Simulation summary

Compound, Method, Calculated widest gap near the Fermi level [eV], Calculated gap between filled and empty levels [eV], experiment
wolframite-type GaTaO4, HISS, 6.136, 6.136, "band gap = 4.61 eV (powder, diffuse reflectance)"